| Compound | Symmetry | System | measured | Method | Remark | Result |
|---|---|---|---|---|---|---|
| InGa5Te3Se3 | Cm, #8 | - | - | HSEsol | - | calculated energy band gap 1.59 eV |
| distrontium cuprate | Immm, #71 | -1.5% equibiaxial strain in (100) | unstrained Sr2CuO3 (Immm): optical gap = 1.5 eV (roughly, the absorption edge, at an unstated temperature) | BEEF-vdW | - | calculated energy band gap 0.00 eV |
| TaTiCo6 | I4mm, #107 | - | - | DFT-PBEsol | - | calculated energy band gap 0.00 eV |
| ScPt5Sb | P4/mmm, #123 | +3.6% strain along the [100] axis, no transverse cell relaxation | - | LAK | - | DOS within ~0.2 eV of EF 0.166 states/eV per atom |
| beta-silver aluminum oxide | - | - | - | TM | - | calculated min. direct gap 0.993 eV |
| Si3Ge6C | R3m, #160 | +2% strain along the [0001] axis, no transverse cell relaxation | - | GFN1-xTB (tight binding) | - | DOS within ~0.2 eV of EF 0.117 states/eV per atom |
| HfZr2VN4 | C2 | - | - | DFT-PBEsol | - | formation enthalpy -1.66 eV per atom |
| Na4MgSi2Se6 | C2, #5 | -1% strain applied along the [100] axis | - | MS1 | doubtful | reciprocal of the direction-averaged inverse hole effective mass 1.487 m_0 |
| MnFePtPd | Imm2 | - | - | DFT-HSE06 | doubtful: it relaxed to a cell whose proportions differ from the given one's by over 8% | V/N 15.0 Å3/atom |
| WRh3 | Pm-3m, #221 | - | - | LAK | - | calculated energy band gap 0.00 eV |
| VSn2PtSe8 | P3m1 | +1.6% uniaxial strain along [0001] | - | r2SCAN+rVV10 | - | V/N 23.9 Å3/atom |
| Ga7P2As3Sb2 | Cm, #8 | - | - | DFT-r2SCAN | - | calculated energy band gap 0.53 eV |
| Mo4SSe3Te4 | Cm, #8 | under 8 GPa | - | DFT (LDA) | doubtful: the gap is so narrow that the bands may be crossed or inverted | calculated min. direct gap 0.902 eV |
| infinite-layer GdNiO2 | - | - | - | DFT-r2SCAN | - | formation enthalpy -2.40 eV per atom |
| tetragonal barium tungstate | - | initial space group I41/a | - | DFT-r2SCAN | - | stiffness matrix element C33 85.28 GPa; stiffness matrix element C44 28.40 GPa; polycrystalline Poisson's ratio ν (Hill average) 0.319; longitudinal sound speed in the polycrystalline material 3.946 km/s; polycrystalline transverse sound velocity 2.033 km/s; Debye temperature derived from elastic moduli 264.3 K |
| Au2Al2SeS3 | C2, #5 | with the lattice vectors of Ag2Al2SeS3 | - | DFT-PBEsol | - | average nearest-neighbor distance 2.320 Å |
| Au2AgCu2Ga2 | C2/m, #12 | - | - | DFT-HSE06 | - | DOS within ~0.2 eV of EF 0.227 states/eV per atom |
| In5Ga3Se7S | P3m1, #156 | - | - | HSE06+D3 | - | unit-cell edge length a 3.898 Å; unit-cell parameter c 33.73 Å; theoretical density 5.118 g/cm³; average nearest-neighbor distance 2.557 Å; smallest first-neighbour distance of indium 2.608 Å; maximum distance from In to its first-shell neighbors 2.781 Å |
| CdSnBe2Te4 | C2, #5 | - | - | DFT-PBEsol | - | V/N 27.6 Å3/atom |
| C2H5O3Re | P21/c, #14 | under 6 GPa | - | r2SCAN+D3(BJ) | doubtful | reciprocal of the direction-averaged inverse hole effective mass 2.328 m_0 |
| ScTe2 | Immm, #71 | +0.5% strain applied along the [010] axis | - | DFT-r2SCAN | - | calculated energy band gap 0.00 eV |
| tetragonal TaRu | - | - | - | BLYP | - | DOS within ~0.2 eV of EF 1.101 states/eV per atom; mean Fermi speed 4.586 10⁵ m/s |
| NaAuC2 | P4/mmm, #123 | - | - | SCAN+rVV10 | - | calculated energy band gap 0.95 eV |
| lithium aluminum disulfide | R-3m, #166 | - | - | PET-OMat-S (machine-learned potential) | - | formation enthalpy -1.06 eV per atom |
| PbSn2HgS4 | P2/m, #10 | - | - | PET-OMAD-S (machine-learned potential) | - | formation enthalpy -0.39 eV per atom |
| Rb2LiCdF6 | Fm-3m | - | - | DFT-r2SCAN | - | DOS within ~0.2 eV of EF 0.729 states/eV per atom |
| Pb4CdSe3Te2 | R-3m | - | - | GFN1-xTB (tight binding) | - | V/N 27.4 Å3/atom |
| HgMg4Se2Te3 | R3m, #160 | - | - | MACE-MPA-0+D3(BJ) (machine-learned potential) | - | wavenumber of the lowest-lying optical phonon at the Brillouin zone centre (negative if imaginary) 18.83 cm-1 |
| C6H9N3S2 | P21, #4 | - | - | rVV10 | - | unit-cell edge length a 6.061 Å; b 7.406 Å; unit-cell parameter c 10.30 Å; theoretical density 1.346 g/cm³; average nearest-neighbor distance 1.186 Å; conventional unit cell angle β 92.09 deg |
| Co4ZnIn3 | P4/mmm, #123 | - | - | HISS | - | wavenumber of the lowest-lying optical phonon at the Brillouin zone centre (negative if imaginary) 86.39 cm-1 |
| Au2InO4 | I41/a | - | - | DFT-r2SCAN | - | DOS within ~0.4 eV of EF 0.475 states/eV per atom |
| Nb2Ru3Sn2 | R3m, #160 | - | - | DFT-HSE06 | - | V/N 17.2 Å3/atom |